| Crystal | Space group | Theory | Result | measured |
|---|---|---|---|---|
| triclinic C7H7NO3 | P-1 | r²SCAN+rVV10 | energy separation ΔE to the next valence band 0.37 eV | - |
| rhombohedral Ba2Co9O14 | R-3 | r²SCAN+U | bulk modulus divided by modulus of rigidity 2.84; longitudinal sound velocity 6.06 km/s; transverse acoustic velocity 2.97 km/s; average elastic wave velocity v_m 3.34 km/s; characteristic Debye temperature Θ 448 K; amorphous limit of the lattice thermal conductivity 1.4 W/(m·K) | - |
| NaMgF3 | Cmcm | r²SCAN | shear modulus of elasticity 38.7 GPa; E-modulus 98.4 GPa; Poisson ratio (ν) 0.27; theoretical density 3.18 g cm⁻³; incompressibility K 70.5 GPa; universal anisotropy index (5G_V/G_R + K_V/K_R − 6) 0.73 | bulk modulus = 54 GPa (powder, high-pressure XRD equation of state extrapolated to zero pressure); NaMgF3 (orthorhombic perovskite): shear modulus = 46.7 GPa (298 K, isotropic average); NaMgF3 (orthorhombic perovskite, Pnma): density = 3.058 g/cm³ (298 K) |
| Y4ZnS2 | Cmcm | r²SCAN | principal EFG component V_zz at the Zn site -1.78 ×10²¹ V/m²; η of the EFG at Zn 0.05; Zn quadrupolar coupling constant C_Q (absolute value) 5.25 MHz; highest nuclear quadrupole resonance frequency of zinc 1.57 MHz; principal EFG component V_zz at the S site -0.52 ×10²¹ V/m²; η of the EFG at S 0.85 | - |
| rhombohedral ordered CsMg0.5Zn0.5Cl3 | R-3m | r²SCAN+rVV10 | electron effective mass in the ab plane 0.42 m0; effective mass of electrons along the crystallographic c axis 1.7 m0 | - |
| rhombohedral Ca2Pt3O8 | R-3m | r²SCAN | m_e* 1.70 m0 | - |
| β-titanium trichloride | - | r²SCAN+U+rVV10 | heat of formation -1.87 eV/atom | TiCl3 (phase not stated): formation enthalpy = -172.3 kcal/mol, or -1.868 eV/atom (298 K, reduction equilibria) |
| tetragonal Sr2Cr3As2O2 | I4/mmm | r²SCAN with spin–orbit coupling | MAE/V 0.54 MJ/m³; magnetocrystalline energy 0.17 meV per magnetic atom | - |
| orthorhombic InGaSn2S5 | Cmc2_1 | r²SCAN+rVV10 | m_e* 0.58 m0 | - |
| tetragonal dicalcium manganate | I4/mmm | r²SCAN+U | volume per atom 11.5 Å³/atom | - |
| monoclinic K2HoScS4 | P2/m | r²SCAN | m*_h,a 0.57 m0; hole effective mass along the b axis 0.60 m0; m_h* (⊥ ab plane) 4.4 m0 | - |
| hexagonal germanium dioxide | P6_322 | r²SCAN | volume per atom 17.5 Å³/atom | GeO2 (P42/mnm): volume = 9.23 Å³/atom (diffraction) |
| tetragonal Hf5CuZn4 | P4/mmm | r²SCAN | principal EFG component V_zz at the Cu site -1.23 ×10²¹ V/m²; η of the EFG at Cu 0.00; Cu quadrupolar coupling constant C_Q (absolute value) 6.56 MHz; highest nuclear quadrupole resonance frequency of copper 3.28 MHz | - |
| AgScSnSe3 | Pnma | r²SCAN+rVV10 | Se 4p orbital occupancy per atom 4.7; occupied Se 4p band center relative to the valence band maximum -2.77 eV | - |
| monoclinic PtCu5 | Cm | r²SCAN | Cu–Cu nearest-neighbor distance 2.46 Å; nearest-neighbour bond length d(Pt–Cu) 2.58 Å | - |
| orthorhombic Ta3W | Cmmm | r²SCAN | bare plasma frequency ω_pl 7.31 eV; rms electron group velocity at E_F 6.02 ×10⁵ m/s; figure of merit ρ_0λ 6.03 ×10⁻¹⁶ Ω m²; lowest plasma frequency ω_p 6.79 eV; plasma frequency along the direction where it is highest 8.17 eV; ρ_0λ along the best axis 4.79 ×10⁻¹⁶ Ω m² | - |